First-principles data

1. ScGaO3 (P6_3/mmc): PBEsol unit cell dimension a 3.289 angstrom, unit cell dimension c 11.73 angstrom, mass per unit volume 4.915 g/cm³, average nearest-neighbor distance 1.968 angstrom, distance from scandium to the closest atom in its first coordination shell 2.137 angstrom, largest Sc–ligand distance in the first coordination shell 2.137 angstrom
2. Ca2CuO2Cl2 (I4/mmm), -1% biaxial strain in the (001) plane: LDA unit cell dimension a 3.745 angstrom, unit cell dimension c 14.66 angstrom, mass per unit volume 3.983 g/cm³, average nearest-neighbor distance 2.268 angstrom, distance from copper to the closest atom in its first coordination shell 1.872 angstrom, largest Cu–ligand distance in the first coordination shell 1.872 angstrom [expt.: unstrained Ca2CuO2Cl2 (I4/mmm): a = 3.868, c = 15.032 Å (single crystal, 293 K, single-crystal X-ray diffraction)]